HSE06 gives BaNb2O6 (space group C2/m) an average volume per atom of 15.6 Å³/atom. Experimentally, BaNb2O6 (P21/c) has a volume of 13.86 Å³/atom (diffraction). LDA predicts that Pt2Br5ClI2 (space group Cm) (remark: doubtful: it includes the strain energy of another functional's geometry) has an E_f of -0.57 eV per atom. N12 predicts that CdAl2GeN4 (space group I-42m) has an elastic-constant Debye temperature T_D of 626.8 K. r2SCAN gives intermetallic Ir4Sn3Pb5 (space group P-43m) an E_f of -0.03 eV per atom. PET-MAD-S 1.6+D3(BJ) (machine-learned potential) gives AgGa3As2Se2 (space group P-4m2) (biaxial ε_∥ = +2.4%, (110) plane) an average volume per atom of 24.0 Å³/atom. LDA gives intermetallic Ta2NbMo3 (space group R-3m) (using the Hf2NbMo3 cell parameters) a N(E) within ~0.2 eV of E_F of 0.761 states/eV per atom. PBE0 gives rubidium sodium indium iodide (Rb2NaInI4) (space group P2/m) (+1.5% biaxial (100) strain at constant perpendicular cell length) a calculated smallest valence-to-conduction band gap at the same k-point of 4.308 eV. PBEsol predicts that Ba2STe (space group P4/mmm) has an average volume per atom of 37.3 Å³/atom. r2SCAN predicts that InPS3Se (space group P1) (under uniaxial strain of +3% in the [001] direction, other dimensions fixed) has a calculated electronic band gap of 2.55 eV. r2SCAN predicts that hafnium zirconium nickel sulfide (HfZrNiS4) (space group Cm) (biaxial ε_∥ = +2%, (001) plane) (remark: without LO-TO splitting) has a top zone-centre optical mode of 370 cm-1. HSE06 gives zirconium palladium phosphide (ZrPd2P2) (space group P-3m1) a N(E) within ~0.2 eV of E_F of 0.526 states/eV per atom, a shear modulus (VRH average) of 58.45 GPa, a Young's modulus E in the Hill approximation of 156.1 GPa, a stiffness matrix element C11 of 226.6 GPa, a stiffness matrix element C12 of 101.3 GPa and a stiffness matrix element C13 of 137.8 GPa. PBEsol predicts that SrO2 (space group Immm) (-2% uniaxial strain along [100]) has an average volume per atom of 14.9 Å³/atom. In the lab, unstrained SrO2 (I4/mmm) shows a volume of 13.76 Å³/atom (diffraction).